Simulation summary

Calculations on KLaZr₂O₆ (P4/mmm) with SevenNet-0 (machine-learned potential) yield a cell volume per atom of 14.6 A^3/atom.

Calculations on Cs₂SrZn₂Se₄ (C2/m) with DFT-PBEsol yield a cell volume per atom of 30.1 A^3/atom.

With r2SCAN+D3(BJ), we obtain for W₂S₃Se (Pm) a cell volume per atom of 18.6 A^3/atom.

Calculations on SrCd2Si2 (I4/mmm) with MACE-MPA-0 (machine-learned potential) yield a cell volume per atom of 22.8 A^3/atom.

With BEEF-vdW, we obtain for YGaTe₃ (Cmc2₁) a cell volume per atom of 36.9 A^3/atom.

Calculations on Mo₂Rh₃Ag₃ (Amm2) with DFT-r2SCAN yield a cell volume per atom of 15.4 A^3/atom.

With DFT-HSE06, we obtain for CdPb₂Se₃ (P-3m1) a cell volume per atom of 27.1 A^3/atom.

Calculations on VNiSi (P6₃/mmc) with SOGGA yield a cell volume per atom of 11.6 A^3/atom.

With BEEF-vdW, we obtain for zinc-blende GaN (F-43m) (+1% biaxial strain in the (110) plane) a cell volume per atom of 12.1 A^3/atom. In experiments on unstrained GaN (P63mc), the volume is 11.52 Å³/atom (diffraction).

Calculations on BaInCu₂ (R3m) with r2SCAN+D3(BJ) yield a cell volume per atom of 24.8 A^3/atom.

Calculations on Co₄MnFe₃ (Im-3m) with DFT-PBEsol yield a cell volume per atom of 11.1 A^3/atom.

Calculations on LaYV₂O₈ (I-4m2) with SOGGA11-X yield a cell volume per atom of 14.3 A^3/atom.

With PBEsol+SOC, we obtain for CsVN₂ (Fd-3m) a cell volume per atom of 17.7 A^3/atom.

Calculations on Hg4Zn3Se2Te5 (R3m) with BEEF-vdW yield a cell volume per atom of 32.9 A^3/atom.

Calculations on Sr₂YLuAg₂Se₆ (Cm) with DFT-r2SCAN yield a cell volume per atom of 25.9 A^3/atom.

Calculations on AlB2-type titanium diboride (-2.25% [11-20] uniaxial strain) with DFT-r2SCAN yield a cell volume per atom of 8.4 A^3/atom. In the lab, unstrained TiB2 (P6/mmm) shows a volume of 8.55 Å³/atom (diffraction).

With rVV10, we obtain for HfSnS₂Se₂ (P-1) a cell volume per atom of 25.1 A^3/atom.

With DFT-r2SCAN, we obtain for ZrCuAg₂ (I-4m2) a cell volume per atom of 17.0 A^3/atom.

With r2SCAN+D3(BJ), we obtain for BiSBr (bismuth sulfobromide) (P3m1) a cell volume per atom of 29.9 A^3/atom. In the lab, BiSBr (Pnma) shows a volume of 26.00 Å³/atom (diffraction).

Calculations on Cu₂InBSe₄ (I-4) with Hartree-Fock yield a cell volume per atom of 23.5 A^3/atom.

Calculations on Y₂ScInN₄ (Pmmm) with PET-MAD-S 1.6 (machine-learned potential) yield a cell volume per atom of 13.4 A^3/atom.

Calculations on TaP (tantalum phosphide) (I4₁md) (-0.8% biaxial strain parallel to (001)) with MACE-MPA-0 (machine-learned potential) yield a cell volume per atom of 15.4 A^3/atom.

With r2SCAN+rVV10, we obtain for PtSnTe₃S (P3m1) (-1% [11-20] uniaxial strain) a cell volume per atom of 26.3 A^3/atom.

Calculations on CaMg₂NAs (P4/mmm) with PET-OMat-S+D3(BJ) (machine-learned potential) yield a cell volume per atom of 16.7 A^3/atom.